With MACE-MPA-0+D3(BJ) (machine-learned potential), we obtain for ordered Sc₀.₂₅In₀.₂₅Al₀.₅N (P3m1) (remark: without LO-TO splitting) a highest optical phonon frequency at Γ of 763 cm-1.

Calculations on cubic perovskite MgSnO₃ with LAK yield a Hill-averaged shear modulus GH of 78.28 GPa, a polycrystalline Young's modulus (Hill) of 204.3 GPa, an elastic modulus C11 of 321.2 GPa, an elastic modulus C12 of 101.1 GPa and an elastic modulus C44 of 62.15 GPa.

With WC, we obtain for LaRu₂P₂ (I4/mmm) (under biaxial strain of -2.4% in the (110) plane) an atomic volume of 17 A^3/atom.

Calculations on ordered Al₀.₇₅In₀.₂₅Sb₀.₅As₀.₅ (Pmm2) with DFT (PBEsol) yield an atomic volume of 27 A^3/atom.

Experiment gives unstrained Cs2SiF6 (Fm-3m) a refractive index of 1.38 (at 589.3 nm). Calculations on Cs₂SiF₆ (Fm3̄m) (keeping the Rb₂SiF₆ lattice) with DFT (PBE) yield an average high-frequency dielectric constant of 2.126, a direction-averaged n(0) of 1.458 and an optical anisotropy Δn (ne − no) of 0.000.

With DFT (PBE), we obtain for NaLiTaVO₆ (R3) (under biaxial strain of -1.2% in the (112̄0) plane) a computed band gap Eg of 2.2 eV.

With DFT (r2SCAN), we obtain for NbZr₂TiO₈ (P4̄m2) (remark: doubtful) a density of states within about 0.4 eV of the Fermi energy of 0.285 states/eV per atom and a near-EF spin polarization of 35.80 %.

With DFT (PBE), we obtain for Ba2Sr2MoRuO8 (Amm2) (+2% biaxial strain in the (001) plane) an average electron effective mass of 0.69 m_e.

With SCAN, we obtain for Mo₃Pt (Pm3̄m) (remark: doubtful) an average vF of 6.634 10⁵ m/s.

Experiment gives CoFe (Pm-3m) at ambient pressure a volume of 11.66 Å³/atom (diffraction). Calculations on B2 CoFe (Pm3̄m) (at p = 15 GPa) with SevenNet-l3i5 (machine-learned potential) yield an atomic volume of 10 A^3/atom.

Calculations on LaAgO₂ (P6̄m2) (under biaxial strain of -4.5% in the (0001) plane) with PBEsol+D3 (remark: doubtful: it includes the strain energy of another functional's geometry) yield a strain energy Es of -0.691 meV/atom.

Calculations on TiTaAlC (P-3m1) (-1.5% biaxial strain in the (0001) plane) with DFT (PBEsol) yield an out-of-plane strain normal to (0001) of 0.891 %.